La₂SSe₂ (space group Cmcm, #63) was studied in r2SCAN meta-GGA, where its mean atomic volume equals 29 Å^3/atom.
Sr₆TeS₄Se (space group C2/m, #12) was studied in MACE-MPA-0 (machine-learned potential), where its mean atomic volume equals 30 Å^3/atom.
HgCN2 (space group C2/m) was studied in PET-OMat-S (machine-learned potential), where its mean atomic volume equals 15 Å^3/atom. In the lab, HgCN2 (P21/c) shows a volume of 15.25 Å³/atom (diffraction).
Within PET-MAD-S 1.6 (machine-learned potential), HfPdSb (hafnium palladium antimonide) (space group Pnma, #62) is found to have a mean atomic volume of 19 Å^3/atom.
Within PET-OMat-S (machine-learned potential), Ir₃Co₅ intermetallic (space group I4̄m2, #119) is found to have a mean atomic volume of 12 Å^3/atom.
Within r2SCAN meta-GGA, Au₅Zn₂Al₂ intermetallic (space group C2/m, #12) is found to have a mean atomic volume of 17 Å^3/atom.
Within r2SCAN meta-GGA, Pt₃Ag₇ intermetallic (space group Pmm2, #25) is found to have a mean atomic volume of 17 Å^3/atom.
KInTe₂ (potassium indium telluride) (space group I4/mcm, #140) was studied in DFT-LDA, where its mean atomic volume equals 31 Å^3/atom. When it is measured, the volume is 33.53 Å³/atom (diffraction).
MnP-type PtSi was studied in MACE-MPA-0 (machine-learned potential), where its mean atomic volume equals 15 Å^3/atom. As measured, it has a volume of 14.79 Å³/atom (diffraction).
Sc₃SeS₂ (space group C2/m, #12) was studied in DFT (PBEsol), where its mean atomic volume equals 18 Å^3/atom.
Nb₃W₄Mo intermetallic (space group P4mm, #99) was studied in MACE-MPA-0 (machine-learned potential), where its mean atomic volume equals 17 Å^3/atom.
BaGa₂Te₄ (barium gallium telluride) (space group Cccm, #66) was studied in DFT (PBEsol), where its mean atomic volume equals 34 Å^3/atom.
Within r2SCAN meta-GGA, AuSn₄Sb₃ (gold tin antimonide) (space group Pmn2₁, #31) is found to have a mean atomic volume of 35 Å^3/atom.
ScHf₅C₆ (scandium hafnium carbide) (space group C2/m, #12) was studied in r2SCAN meta-GGA, where its mean atomic volume equals 13 Å^3/atom.
Within HSE06 hybrid DFT, K₂AuAgO₄ (potassium gold silver oxide) (space group Amm2, #38) is found to have a mean atomic volume of 20 Å^3/atom.
Within PET-OMat-S (machine-learned potential), NdRu₂CP (space group Cmcm, #63) is found to have a mean atomic volume of 15 Å^3/atom.